rVV10 run on In3Se4 (space group R-3m), sheet, 1 layer finished: E_f = -0.43 eV per atom
HSE06 run on Sr4Sn2SbP3 (space group Cm) finished: mass per unit volume = 4.547 g/cc, average nearest-neighbour interatomic distance = 2.818 Å, lattice constant a = 20.75 Å, unit-cell parameter b = 4.137 Å, lattice parameter c = 6.831 Å, angle between the a and c axes of the conventional cell = 89.95 °
PET-OMat-S (machine-learned potential) run on Fe-Os-In compound FeOsIn6 (space group No. 31) finished: polycrystalline shear wave velocity = 2.280 km/s, θD from the mean sound velocity = 267.5 K
r2SCAN run on ordered Sr1.875Ca0.125Sb0.5As0.5 (space group No. 44) finished: lattice constant a = 10.73 Å, unit-cell parameter b = 10.74 Å, lattice parameter c = 15.27 Å
HSE06@PBE run on SrGa2Te4 (space group Cccm) finished: calculated widest gap in the density of states around EF = 1.078 eV, calculated HOMO-LUMO gap = 1.078 eV [experimental value: SrGa2Te4 (I4/mcm): band gap 0.93 eV (powder, 295 K, diffuse reflectance)]
PBEsol run on MgAuZn2 (space group I-4m2) finished: θD from the mean sound velocity = 226.5 K
MACE-MPA-0 (machine-learned potential) run on Ta-Zn compound TaZn2 (space group No. 194), Zn-site Hg (Hg_{Zn}) (6-fold site), sublattice concentration 1/24 finished: energy of substitution = 1.22 eV
r2SCAN0 run on MgZn7S4Se4 (space group P3m1), I substituting for Se (site 3 of 4), 25% I (remark: doubtful: the run may have ended in a false, metastable or unconverged electronic or spin state) finished: calculated widest gap in the density of states around EF = 1.771 eV, calculated HOMO-LUMO gap = 0.000 eV, net spin magnetisation per cell = 0.250 μ_B, maximum local spin moment = 0.059 μ_B
HSE06 run on Sc4Ru3Si (space group P4/mmm), neutral Ru-on-Si antisite, 32-atom cell finished: density of states within about 0.4 eV of the Fermi energy = 0.424 states/eV per atom
HISS run on Li3Ce2C4O12F (space group No. 194) finished: maximum local spin moment = 0.934 μ_B
HSE06 run on K2Pb2Ge2O7 (10-10) surface (space group No. 147), film thickness 15.0 Å finished: γ_surf = 0.60 J/m^2
r2SCAN+rVV10 run on Pt-Ni-Ga compound PtNi2Ga (space group No. 119) finished: density of states within about 0.4 eV of the Fermi energy = 1.133 states/eV per atom
PBEsol run on Ba2Ti3Se8 (barium titanium selenide) (space group No. 12) finished: K0 = 44 GPa
OFR2 run on Fe-Co-Pd compound FeCo7Pd4 (space group No. 156), Co-site Zn (Zn_{Co}) (site 1 of 7), x_Zn = 3.57% finished: density of states within about 0.4 eV of the Fermi energy = 0.912 states/eV per atom, spin polarization near the Fermi level = -61.35 %, net spin magnetisation per cell = 62.71 μ_B, maximum local spin moment = 2.717 μ_B
r2SCAN+D3(BJ)-ATM run on MgTiN2 (space group R-3m) finished: E_f = -1.62 eV per atom
MS-B86bl run on Ca2RuAgO6 (calcium ruthenium silver oxide) (space group No. 146), Ca-site Sr (Sr_{Ca}) (site 1 of 2), sublattice concentration 1/14 (remark: doubtful: it includes the strain energy of another functional's geometry) finished: energy of substitution = 0.22 eV
MACE-MPA-0 (machine-learned potential) run on ThFe2Ge2 (space group I4/mmm), (101) surface, 7.5 Å film finished: γ_surf = 1.37 J/m^2
r2SCAN run on Ge3SiC (space group No. 8) finished: lattice constant a = 12.03 Å, unit-cell parameter b = 3.671 Å, lattice parameter c = 9.007 Å, mass per unit volume = 4.927 g/cc, average nearest-neighbour interatomic distance = 2.142 Å, angle between the a and c axes of the conventional cell = 119.0 °
r2SCAN run on Zr-Rh-Zn compound Zr5RhZn4 (space group No. 123), (110) surface plane, film thickness 4.7 Å finished: calculated band gap Eg = 0.00 eV
HSE06 run on fergusonite-type europium orthotantalate finished: maximum local spin moment = 5.962 μ_B
r2SCAN run on CsCo2Se2 (space group I4/mmm) finished: lattice constant a = 3.899 Å, lattice parameter c = 15.44 Å [experimental value: a = 3.842, c = 15.041 Å (100 K, neutron powder diffraction)]
PBEsol run on TiCo4Ge6 (titanium cobalt germanide) (space group No. 121) finished: K0 = 157 GPa
LDA run on Tl2Cu2ZrS4 (thallium copper zirconium sulfide) (space group No. 12), neutral S-on-Cu antisite (S_{Cu}), supercell size: 27 atoms, reference: pure elements (remark: doubtful: it includes the strain energy of another functional's geometry) finished: energy of formation = 0.95 eV
PET-MAD-S 1.6 (machine-learned potential) run on Sc2Rh5B2Si (space group No. 127), B-site Ga (Ga_{B}), sublattice concentration 1/8 finished: energy of substitution = 0.81 eV
vdW-DF2 run on Ti6RuCo3Cu2 (space group P4mm), Fe substituting for Ru, 1 in 4 (remark: doubtful: it includes the strain energy of another functional's geometry) finished: energy of substitution = 0.37 eV
r2SCAN+D3(BJ)-ATM run on corundum-type V2O3 (space group R-3c) finished: density of states within about 0.4 eV of the Fermi energy = 0.480 states/eV per atom, spin polarization near the Fermi level = 98.97 %, maximum local spin moment = 1.656 μ_B [experimental value: ordered moment 1.2 μB (for V)]
HSE06 run on La4Zr3O12 (lanthanum zirconium oxide) (space group No. 148), neutral La-on-Zr antisite (La_{Zr}) (site 2 of 2), 38-atom supercell finished: calculated widest gap in the density of states around EF = 4.384 eV, calculated HOMO-LUMO gap = 0.000 eV, net spin magnetisation per cell = 1 μ_B, maximum local spin moment = 0.276 μ_B
PET-OMat-S (machine-learned potential) run on ordered AlP0.625Sb0.375 (space group No. 38), neutral P vacancy defect (Vac_{P}) (site 1 of 4), supercell size: 32 atoms, reference: pure elements finished: energy of formation = 3.86 eV
BEEF-vdW run on Rh-Co compound RhCo4 (space group No. 139), (101) surface plane, film thickness 10.1 Å finished: density of states within about 0.2 eV of the Fermi energy = 1.288 states/eV per atom, spin polarization near the Fermi level = -58.36 %, maximum local spin moment = 1.857 μ_B
MVS run on Ag2InNiF8 (space group P2/m) finished: density of states within about 0.4 eV of the Fermi energy = 0.607 states/eV per atom, spin polarization near the Fermi level = -38.25 %, maximum local spin moment = 1.862 μ_B
PBEsol run on W-Mo compound W4Mo3 (space group No. 12), (001) surface plane, film thickness 10.4 Å finished: work function = 4.20 eV
r2SCAN run on V3Ru (space group Cmcm) finished: cell volume per atom = 13.2 A^3/atom